Calculated properties

Compound; Space group; Case; lab value; Theory; Remark; Result
(11-20) GaAlNAs surface; #160; 3.5 Å thick layer; -; PBE; -; ionization potential (IP) 5.43 eV
ordered Sb2Se0.5Te2.5; #2; Ge(Sb) defect (next to 2 Se and 4 Te), 1/12 substitution; -; PBE; -; "calculated max. energy gap near E_F 0.308 eV; calculated energy separation between the highest filled and lowest empty states 0.000 eV"
(110) chalcopyrite cadmium germanium diphosphide surface; -; 6.1 Å thick layer; CdGeP2 (chalcopyrite, I-42d): electron affinity = 3.98 eV; r²SCAN; -; electron affinity χ 4.74 eV
ordered ZnSe0.5Te0.5; #156; -; -; LDA; -; lowest zone-center optical phonon frequency (negative if imaginary) 42.30 cm⁻¹
GaBAl4N6; #8; -; -; r²SCAN; doubtful: it includes the strain energy of another functional's geometry; formation energy -1.29 eV/atom
hafnium cobalt nickel silicide HfCoNiSi2; #12; (010) facet, 7.4 Å thick layer; -; r²SCAN; -; electron work function 4.70 eV
In3GaN4; Pm; Mg substituting for Ga, 1 in 4; -; LDA; -; "lattice parameter a 5.562 Å; b lattice parameter 3.420 Å; unit cell dimension c 5.945 Å; mean dopant-site bond length (CN = 4) 2.093 Å; lattice volume change on a per-atom basis 0.776 %"
Ti-Al compound TiAl2; -; (010) slab, ≈12-Å-thick layer; -; r2SCAN+rVV10; -; electron work function 4.39 eV
Al-Cu compound AlCu; #187; (11-20) facet, 9.7 Å thick layer; -; LDA; doubtful: it includes the strain energy of another functional's geometry; surface energy σ 1.30 J/m^2
yttrium scandium indium nitride YSc2InN4; #119; neutral Vac(Y) defect, 32 atoms/cell; -; PBE; doubtful: the moment doesn't fit the electron count, so bands are partly filled on this k-mesh; "net spin magnetic moment per cell 1.161 Bohr magnetons; highest spin magnetic moment among all atomic sites 0.106 Bohr magnetons"
ordered Mg0.5Zn0.5O; #12; -; Mg0.5Zn0.5O (alloy, P63mc): band gap = 4.5 eV (film); PW91; -; calculated lowest direct bandgap 2.526 eV
α-cadmium(II) sulfate; -; -; -; LDA; -; "calculated max. energy gap near E_F 3.050 eV; calculated energy separation between the highest filled and lowest empty states 3.050 eV"
ZrCuSiAs; P4/nmm; -; a = 3.674, c = 9.571 Å (ZrCuSiAs type); r²SCAN; -; "lattice parameter a 3.651 Å; unit cell dimension c 9.715 Å"
α-NaAlO2; R-3m; neutral Al vacancy, under +1.2% of biaxial strain in the (0001) plane (on the ordered crystal's own axes), 28-atom cell, from the pure elements; -; MACE-MPA-0 (machine-learned potential); -; formation energy 11.28 eV
ordered MgGe0.5Si0.5O3; #9; -; -; LDA; doubtful: it includes the strain energy of another functional's geometry; formation energy -2.77 eV/atom
Ta-Cu compound TaCu; #166; neutral H(i) defect, Cu-rich case, periodic cell with 32 atoms; -; PBE; -; formation energy -0.16 eV
ordered Ga0.75Al0.25N; #6; -; -; PBEsol; -; "lattice parameter a 5.141 Å; b lattice parameter 3.164 Å; unit cell dimension c 5.477 Å"
TlAlSSe; R3m; (11-20) surface, 7.3 Å film; -; PBE; -; ionization potential (IP) 5.46 eV
PtSTe; #164; neutral Vac(Pt) defect (next to 6 Te), vs. pure elements, 24 atoms/cell; -; MACE-MPA-0 (machine-learned potential); doubtful: it includes the strain energy of another functional's geometry; formation energy 1.11 eV
ordered ZnTe0.5Se0.25S0.25; #111; neutral Te(S) defect, 32 atoms/cell; -; HSE06@PBE; -; "calculated max. energy gap near E_F 1.967 eV; calculated energy separation between the highest filled and lowest empty states 1.967 eV"
2H-tungsten telluride; -; free-standing 2D crystal, N = 2 layers; -; WC; -; calculated lowest direct bandgap 1.045 eV
h-magnesia; #194; -; MgO (Fm-3m): volume = 9.35 Å³/atom (300 K, diffraction); PBE+D4; -; mean atomic volume 11.4 Å^3/atom
(11-20) ordered Cd0.5Hg0.5Se0.5Te0.5 surface; #160; 6.7 Å thick layer; -; MACE-MPA-0 (machine-learned potential); -; surface energy σ 0.15 J/m^2
Pt3S3Te2Se; -; sheet; -; PBE; doubtful; ionization potential (IP) 4.98 eV